{"formula": "AgMnS2", "sg": "P-1", "xc": "hybrid DFT (HSE06)", "theoretical bandgap energy [eV]": 0.7}
{"formula": "Hf2PdAg3", "sg": "P4mm", "xc": "DFT (r2SCAN)", "theoretical bandgap energy [eV]": 0.0}
{"formula": "C11H9NO2", "sg": "P-1", "xc": "hybrid DFT (HSE06)", "theoretical bandgap energy [eV]": 2.5}
{"formula": "Ba5Ta4O15", "sg": "P-3m1", "experimental value": "band gap 4.5 eV (powder, diffuse reflectance)", "xc": "GW (G0W0@r²SCAN)", "theoretical bandgap energy [eV]": 5.1}
{"formula": "Ba2Ag2US5", "sg": "C2/m", "xc": "hybrid DFT (HSE06)", "theoretical bandgap energy [eV]": 2.0}
{"formula": "GeVTe4", "sg": "Cmc21", "xc": "hybrid DFT (HSE06)", "theoretical bandgap energy [eV]": 0.7}
{"formula": "(NH4)2Cu(PO3F)2·2H2O", "sg": "C2/m", "xc": "hybrid DFT (HSE06)", "theoretical bandgap energy [eV]": 4.3}
{"formula": "KCu3Cl6", "sg": "C2/m", "xc": "hybrid DFT (HSE06)", "theoretical bandgap energy [eV]": 0.4}